DFT results

- sodium nickel aluminum oxide (NaNi2AlO6) in C2/m, No. 12: r2SCAN atomic volume 11.3 Å3/atom
- germanium selenide in P21/m, No. 11: optB86b-vdW atomic volume 23.4 Å3/atom; vs measured: GeSe (Pnma): volume 22.57 Å³/atom (diffraction)